Ba2GaSe3 (space group No. 5) by DFT-r2SCAN → volume 35.5 A^3/atom
LaTaON2 (space group Imma) by r2SCAN+rVV10 → volume 13.1 A^3/atom
HgNi8O9 (space group No. 166) by r2SCAN+U → volume 9.9 A^3/atom
La2TbTiO6 (space group No. 26) by r2SCAN+U → volume 14.1 A^3/atom
CuNiO3 (space group No. 148) by DFT-r2SCAN → volume 9.1 A^3/atom
Nb3V2Ge (space group C2/m) by DFT-r2SCAN → volume 15.9 A^3/atom
Li2O (space group No. 70) by DFT-r2SCAN → volume 8.3 A^3/atom; vs experimental value: Li2O (Fm-3m): volume = 8.22 Å³/atom (diffraction)
Mo5NiP2 (space group No. 5) by r2SCAN+rVV10 → volume 13.9 A^3/atom
K6Ag6BrF23 (space group Cm) by DFT-r2SCAN → volume 17.3 A^3/atom
SrCrCoPdP3 (space group No. 36) by DFT-r2SCAN → volume 17.3 A^3/atom
Ba2GeO3 (space group No. 6) by DFT-r2SCAN → volume 19.7 A^3/atom
CrWF6 (space group No. 11) by r2SCAN+U → volume 13.2 A^3/atom